Computed values

Formula & Symmetry & Case & Method & Remark & Result & lab value \\
\hline
ferroelectric CDP & - & - & GGA-PBE & without LO-TO splitting & highest phonon wavenumber at q = 0 (without LO–TO splitting) 2737 cm⁻¹ & highest zone-centre phonon 2680 cm⁻¹ (80 K, Raman) \\
BCT-zinc(II) oxide & - & - & LDA+U & - & G_VRH 40.18 GPa; Young's modulus E in the Hill approximation 110.9 GPa; ΔE relative to the ZB phase 29.56 meV atom⁻¹; Poisson's ratio from the Hill-averaged bulk and shear moduli 0.380; aggregate compressional wave velocity V_P 5.881 km/s & ZnO (P63mc): shear modulus 44.2 GPa, Young's modulus 120 GPa (303 K), Poisson's ratio 0.345 (isotropic average of measured elastic constants), longitudinal speed of sound 6.4 km/s (300 K) \\
tetragonal TaNbCN & P4/mmm & biaxial ε_∥ = -1.2%, (100) plane & WC & - & mean density of states in a window of roughly ±0.2 eV centred on E_F 0.403 states/eV per atom; mean Fermi velocity ⟨v_F⟩ 8.456 10⁵ m/s & - \\
monoclinic TaNbSb2 & C2 & - & PET-OMat-S+D3(BJ) (machine-learned potential) & - & frequency of the lowest Γ-point optical mode (negative values denote imaginary frequencies) 62.73 cm⁻¹ & - \\
tetragonal Tl2CdGeTe4 & I-42m & - & GGA-PBEsol & - & unit-cell parameter a 8.318 angstrom; lattice parameter c 6.976 angstrom; mass density 7.598 g/cm³; average nearest-neighbour interatomic distance 2.859 angstrom; smallest first-neighbour distance of germanium 2.629 angstrom; longest Ge bond length in the first coordination shell 2.629 angstrom & a = 8.383 Å \\
InBN2 & R3m & at 10 GPa & optB88-vdW & - & computed minimum direct band gap 0.846 eV & - \\
tetragonal HgZnTe2 & P-4m2 & - & DFT-LDA & - & frequency of the lowest Γ-point optical mode (negative values denote imaginary frequencies) 32.01 cm⁻¹ & - \\
monoclinic InGaNSb & Cm & - & rVV10 & - & mean atomic volume 21.6 Å^3/atom & - \\
monoclinic TaNb2N3 & P2/m & - & r²SCAN & - & ΔE_f -1.08 eV atom⁻¹ & - \\
AgNbO3 & Cmcm & +0.5% uniaxial strain along [001] & HSE06@PBE & - & computed bandgap 2.88 eV & unstrained AgNbO3 (phase not stated): band gap 2.9 eV \\
monoclinic SnSi2 & C2/m & +2% axial strain in the [001] direction & GFN1-xTB (tight binding) & - & strain energy 2.011 meV atom⁻¹; uniaxial stress (+ tensile, − compressive) 1.172 GPa & - \\
trigonal Zr2GeO6 & P-3m1 & - & GGA-PBE & - & ΔE_f -2.51 eV atom⁻¹ & - \\
ReSTe & F-43m & - & r²SCAN & - & mean atomic volume 21.7 Å^3/atom & volume 21.11 Å³/atom (296 K, diffraction) \\
ScIn2Mn3O9 & P-3c1 & - & PBE+U & - & ΔE_f -2.30 eV atom⁻¹ & - \\
rock-salt aluminium nitride & - & - & SCAN & - & mean atomic volume 8.2 Å^3/atom & AlN (P63mc): volume 10.43 Å³/atom (diffraction) \\
B3NPAs & P3m1 & - & GGA-PBEsol & - & mean atomic volume 10.4 Å^3/atom & - \\